| formula | symmetry | theory | result | experiment |
|---|---|---|---|---|
| USbAs | P4/nmm, no. 129 | r²SCAN+rVV10 | volume 24 Å³/atom | volume 24.32 Å³/atom (diffraction) |
| PuCoGa$_5$ | P4/mmm, no. 123 | DFT-r2SCAN | energy of formation -0.4 eV/atom | - |